Simulation summary

1. karrooite (Ti2MgO5): PBE unit-cell parameter a 3.751 angstrom, length of lattice vector b 9.809 angstrom, c lattice constant 10.123 angstrom [observed: a = 3.745, b = 9.728, c = 9.99 Å (diffraction, on the paper's own axes)]
2. B1 NbC: vdW-DF-cx longitudinal wave velocity vl 8.76 km/s, speed of sound (shear) 5.22 km/s, TD 766 K [observed: Debye temperature = 740 K (NaCl type, from elastic constants)]
3. stibnite (Sb2S3): PBE0 highest Γ-point phonon frequency including LO-TO splitting 367 1/cm
4. Sn2Ir (Fm-3m, No. 225): HSE06 average volume per atom 21.3 A^3/atom [observed: volume = 21.22 Å³/atom (diffraction)]
5. grossite Al4CaO7: revTPSS unit-cell parameter a 12.950 angstrom, length of lattice vector b 8.935 angstrom, c lattice constant 5.461 angstrom, unit cell parameter beta 107.20 ° [observed: a = 12.894, b = 8.89, c = 5.449 Å (powder, X-ray diffraction, on the paper's own axes)]
6. Mn3Sm2Sb4S12 (C2/m, No. 12): HSE06+D3 (remark: D3 may have made this false; 4f levels left out) calculated band gap 1.53 eV [observed: optical gap = 1.5 eV]
7. A15 Cr3Si: PBEsol unit-cell parameter a 4.465 angstrom [observed: a = 4.555 Å (A15)]
8. OsNaO3 (Pnma, No. 62): r²SCAN+rVV10 shear modulus (isotropic average) 99.7 GPa, Young's modulus (isotropic average) 251 GPa, orientation-averaged Poisson's ratio 0.256, elastic modulus C11 307 GPa, elastic modulus C12 76.5 GPa, elastic modulus C13 156 GPa
9. tetragonal GdC2: PBE unit-cell parameter a 3.737 angstrom, c lattice constant 6.273 angstrom [observed: a = 3.71, c = 6.26 Å (CaC2 type)]
10. rutile-type MnF2: revTPSS heat of formation -2.30 eV per atom [observed: formation enthalpy = -190 kcal/mol (298 K)]
11. α-CuN3: r²SCAN calculated band gap 1.39 eV [observed: band gap = 4.17 eV]
12. tetragonal BiOI (P4/nmm, No. 129): PBEsol unit-cell parameter a 3.976 angstrom, c lattice constant 9.315 angstrom [observed: a = 3.99, c = 9.14 Å (PbFCl type)]
13. CuCsS6 (P-1, No. 2): rev-vdW-DF2 unit-cell parameter a 7.081 angstrom, length of lattice vector b 10.682 angstrom, c lattice constant 11.181 angstrom, α 74.62 °, unit cell parameter beta 86.99 °, γ 78.41 °
14. Co3V (P6_3/mmc, No. 194): rev-vdW-DF2 average volume per atom 10.6 A^3/atom [observed: Co3V (P6/mmm): volume = 11.21 Å³/atom (diffraction)]
15. tetragonal FeTe: HSEsol (remark: in its own antiferromagnetic order) magnetic moment 0.00 Bohr magnetons per atom
16. chalcopyrite CuGaSe2 (I-42d): rev-vdW-DF2 unit-cell parameter a 5.645 angstrom, c lattice constant 11.199 angstrom [observed: a = 5.61 Å (298 K)]
17. half-Heusler BiPdEr: RPBE unit-cell parameter a 6.756 angstrom [observed: a = 6.595 Å (300 K, powder X-ray diffraction)]
18. HgF (I4/mmm, No. 139): SCAN average volume per atom 18.4 A^3/atom [observed: volume = 18.25 Å³/atom (diffraction)]
19. trippkeite CuAs2O4: r²SCAN+U heat of formation -1.22 eV per atom
20. PtCaO3 (Cmcm, No. 63): PBEsol unit-cell parameter a 3.140 angstrom, length of lattice vector b 9.820 angstrom, c lattice constant 7.319 angstrom [observed: a = 3.126, b = 9.92, c = 7.351 Å (on the paper's own axes)]
21. wurtzite CdS (P6_3mc, No. 186): vdW-DF2 (remark: without LO-TO splitting) ω_max(Γ) 264 1/cm [observed: CdS (F-43m): highest zone-centre phonon = 246 cm⁻¹ (film, 4.1 nm, 100 K, in situ resonant Raman)]
22. Cr7C3 (Pnma, No. 62): revPBE magnetic moment 0.00 Bohr magnetons per atom
23. Cr2O3 (R-3c, No. 167): PBE heat of formation -1.98 eV per atom [observed: formation enthalpy = -1130 kJ/mol (298 K)]
24. Cu2Y (Imma, No. 74): BEEF-vdW unit-cell parameter a 4.344 angstrom, length of lattice vector b 6.880 angstrom, c lattice constant 7.413 angstrom [observed: a = 4.308, b = 6.891, c = 7.303 Å (diffraction, on the paper's own axes)]
25. monoclinic CuF2: HSE06 unit-cell parameter a 3.374 angstrom, length of lattice vector b 4.572 angstrom, c lattice constant 5.334 angstrom, unit cell parameter beta 120.39 ° [observed: a = 3.294, b = 4.568, c = 5.358 Å (4.2 K, neutron powder diffraction, on the paper's own axes)]
26. VCu2RbS4 (Ama2, No. 40): B3LYP average volume per atom 25.4 A^3/atom [observed: volume = 22.71 Å³/atom (293 K, diffraction)]
27. ZnTe (F-43m): LDA heat of formation -0.40 eV per atom [observed: formation enthalpy = -119 kJ/mol, or -0.618 eV per atom (at 298 K)]
28. Nb2Mn4O9 (P-3c1, No. 165): r²SCAN+D3 (remark: D3 may have made this false) calculated band gap 2.10 eV
29. alpha-Bi2O5Se: r²SCAN+D4 heat of formation -1.25 eV per atom [observed: formation enthalpy = -884.5 kJ/mol (298.15 K, determinations scatter widely, none recommended, decomposition vapour pressure)]
30. AuLaSb2 (P4/nmm, No. 129): r²SCAN+rVV10 unit-cell parameter a 4.436 angstrom, c lattice constant 10.594 angstrom [observed: a = 4.434, c = 10.472 Å (tetragonal ZrCuSi2 type, powder XRD)]
31. Pb3Bi(PO4)3 (Cc): HSE06, corrected for spin-orbit coupling calculated band gap 4.23 eV
32. YAlO3 (Pnma): RPBE calculated band gap 5.66 eV